Simulation summary

| Formula | Space group | System | observed | Method | Average volume per atom [A^3/atom] |
|---|---|---|---|---|---|
| In2NP | R3m | +2% biaxial strain in the (0001) plane | - | PBE | 21.6 |
| La2Ag2Zr3O10 | I4/mmm, No. 139 | - | - | MACE-MPA-0+D3(BJ) (machine-learned potential) | 14.7 |
| SnGe2Si5 | R3m | - | - | PBE | 23.0 |
| MgSn3 | P63/mmc, No. 194 | - | - | PBEsol | 24.9 |
| TiW | P21/m, No. 11 | under biaxial strain of +1.5% in the (001) plane | - | r2SCAN | 16.3 |
| Ga3B3N5As | P3m1, No. 156 | - | - | rev-vdW-DF2 | 10.1 |
| MnFeAs | P-62m | -3% biaxial strain in the (10-10) plane | unstrained MnFeAs (P-62m): volume = 13.38 Å³/atom (diffraction) | PBE | 12.7 |
| La2ScGaO6 | P4/mmm, No. 123 | - | - | PBE | 12.7 |